Calculated properties

## Mg2ZnO3 (#139), +1.5% shear deformation between [001] and [110]
HSE06@PBE results
calculated lowest direct band-gap energy E_dir: 5.042 eV

## rhombohedral BaTiO3 (R3m), +2% biaxial strain in the (0001) plane, other dimensions held
GW (G0W0@PBEsol) results
calculated lowest direct band-gap energy E_dir: 4.937 eV
experiment: unstrained BaTiO3 (tetragonal, P4mm): smallest direct gap = 3.13 eV (single crystal, 298 K, from k^2 extrapolation, optical absorption edge)

## ZnSn3O4 (#99), at 1 GPa
HSE06@PBE results
calculated lowest direct band-gap energy E_dir: 2.285 eV

## R8 Si (#148), (0001) in-plane biaxial strain of +2%
HSE03 results
calculated lowest direct band-gap energy E_dir: 1.322 eV
experiment: unstrained Si (diamond, Fd-3m): smallest direct gap = 3.4 eV (approximate)

## YGa2N3 (P21/m)
DFT-HSE06 results
calculated lowest direct band-gap energy E_dir: 2.178 eV

## CO2 (#180)
HSE03 results
calculated lowest direct band-gap energy E_dir: 8.320 eV

## matlockite (PbFCl), at 4 GPa
AM05 results
calculated lowest direct band-gap energy E_dir: 3.486 eV
experiment: PbFCl (P4/nmm) at ambient pressure: band gap = 5.2 eV (single crystal, reflection spectroscopy)

## HfSSe (#156), +3% shear deformation between [1-100] and [11-20]
LAK results
calculated lowest direct band-gap energy E_dir: 1.886 eV

## BiAsSeTe2, 2D sheet, lattice fixed to that of BiInSeTe2
HSE03 results
calculated lowest direct band-gap energy E_dir: 1.125 eV

## SnGeSe2, sheet, +2% uniaxial strain along a shortest lattice vector, other dimensions held
DFT-PBE results
remark: doubtful: the k-points may have missed a band edge, or a crossing of bands
calculated lowest direct band-gap energy E_dir: 1.296 eV

## tetragonal HfO2, (001) plane strained biaxially by -3%, remaining dimensions unchanged
TPSS results
calculated lowest direct band-gap energy E_dir: 4.870 eV
experiment: unstrained HfO2 (phase not stated): smallest direct gap = 5.9 eV

## CaTiO3 (#221), lattice fixed to that of SrTiO3
GW (G0W0@PBE) results
calculated lowest direct band-gap energy E_dir: 3.773 eV
experiment: unstrained CaTiO3 (orthorhombic perovskite, Pnma): smallest direct gap = 3.5 eV (Gamma-Gamma, approximate)